First-principles data

Crystal & Space group & Case & Functional & Remark & Result & measured \\
\hline
HfGeSi4N8 & F-43m & - & PBEsol & - & crystallographic density D_x 6.013 g cm⁻³; mean nearest-neighbour distance 1.897 Å; cell parameter a 8.068 Å; average nearest-neighbor distance at the 4-coordinate Hf site 1.978 Å & - \\
Ti3NbO8 & P2/m & -1.5% biaxial strain in the (100) plane & SevenNet-l3i5 (machine-learned potential) & - & volume per atom 11.0 A^3/atom & - \\
Na3H6NbO7 & R3 & - & MACE-MPA-0 (machine-learned potential) & - & volume per atom 10.5 A^3/atom & - \\
Mg2ZnO3 & I4/mmm & +0.8% biaxial strain in the (001) plane & PBE0@PBE & - & calculated smallest direct gap 5.702 eV & - \\
C15 ScAl2 & - & - & PET-OMat-S (machine-learned potential) & - & volume per atom 18.2 A^3/atom & - \\
CdI2-type hafnium disulphide & - & under biaxial strain of -1% in the (0001) plane & PBE+D3(BJ) & - & calculated electronic band gap 0.77 eV & HfS2 (P-3m1): band gap 1.96 eV (n-type) \\
RuBi2FeO6 & R3 & - & PBEsol & doubtful & spin polarisation near the Fermi level 21.79 % & - \\
tetragonal calcium disilicide & - & - & PET-MAD-S 1.6 (machine-learned potential) & - & ΔH_f -0.41 eV atom⁻¹ & CaSi2 (R-3m): formation enthalpy -151.04 kJ/mol \\
w-BN & P63mc & - & non-SCC DFTB (tight binding) & - & calculated smallest direct gap 8.846 eV & BN (hexagonal layered, P63/mmc): smallest direct gap 6.36 eV (film, 300 K, photocurrent excitation spectroscopy) \\
ordered Si0.5Ge2.5P4 & Pm & - & PBE & - & crystallographic density D_x 3.252 g cm⁻³; mean nearest-neighbour distance 2.329 Å; cell parameter a 9.882 Å; unit-cell edge length b 3.801 Å; cell parameter along the c axis 9.956 Å; β (conventional cell) 119.3 deg & - \\
zinc blende gallium(III) antimonide & - & at p = 2 GPa & PBEsol & - & volume per atom 27.5 A^3/atom & - \\
GeSi13 & Cm & under biaxial strain of -1.5% in the (001) plane & PBEsol & - & E_strain 5.441 meV/atom; mean in-plane stress (negative in compression) -2.899 GPa & - \\
Na3Ta2NbO9 & P-3m1 & - & PBE & - & ΔH_f -2.61 eV atom⁻¹ & - \\
gamma′-trinickel aluminide & - & at p = 4 GPa & PBEsol & - & volume per atom 10.7 A^3/atom & - \\
Nb4Co7Cu & P2/m & - & PBE & - & volume per atom 12.8 A^3/atom & - \\
rutile-type iridium dioxide & - & - & MACE-MPA-0 (machine-learned potential) & - & lowest zone-center optical phonon frequency (negative if imaginary) 132.3 1/cm & - \\
RbAu4Cd6 & P-6m2 & - & PBEsol+D3 & - & calculated electronic band gap 0.00 eV & - \\
otavite (cadmium(II) carbonate) & - & - & PBEsol & - & volume per atom 11.5 A^3/atom & volume 11.39 Å³/atom (diffraction) \\
La2TiFeO6 & R-3 & under biaxial strain of +2% in the (0001) plane & MS2 & - & maximum site-projected spin moment 3.569 μ_B & - \\
FePtNi6 & Cmcm & under biaxial strain of +0.75% in the (010) plane & PBE & - & mean density of states in a window of roughly ±0.4 eV centred on E_F 1.130 states/eV per atom; spin polarisation near the Fermi level -57.41 %; maximum site-projected spin moment 2.865 μ_B & - \\
rock-salt ZrN & Fm-3m & - & PBEsol & - & crystallographic density D_x 7.412 g cm⁻³; mean nearest-neighbour distance 2.276 Å; cell parameter a 4.552 Å; average nearest-neighbor distance at the 6-coordinate Zr site 2.276 Å & density 7.4 g/cm³, a = 4.56 Å (NaCl type) \\
PtSi4 & P4/nbm & -3% strain applied along the [100] axis & MACE-MPA-0 (machine-learned potential) & - & E_strain 6.120 meV/atom; uniaxial tensile stress (negative in compression) -4.052 GPa & - \\
Cu2In2SnSb & P-4m2 & - & RPBE & - & ΔH_f 0.08 eV atom⁻¹ & - \\
MnCo3Ni & R3m & - & PBEsol & - & mean density of states in a window of roughly ±0.2 eV centred on E_F 1.327 states/eV per atom; spin polarisation near the Fermi level -24.18 %; maximum site-projected spin moment 1.561 μ_B & - \\